Calculated properties

[r2SCAN] barium monoferrite (BaFe₂S₄), biaxially strained by +0.8% in the (001) plane: net spin moment = 0.0 μ_B/atom
[LDA] In₂Al₂SbAs₃ (space group Pm, no. 6): calculated density = 4.961 g/cm^3, mean distance to the closest neighbouring atom = 2.507 Å, cell length a = 5.960 Å, unit-cell parameter b = 4.213 Å, c-axis length = 8.401 Å, β (conventional cell) = 90.20 degrees
[PBEsol] Li₂AgAl (space group F4̄3m, no. 216): calculated density = 4.092 g/cm^3, mean distance to the closest neighbouring atom = 2.696 Å, cell length a = 6.227 Å, mean bond length between the Al site and its 8 nearest neighbours = 2.696 Å; vs experiment: a = 6.35 Å (diffraction)
[PBE] CaMgMn (space group Pnma, no. 62): maximum spin magnetic moment on a single atom = 3.820 μB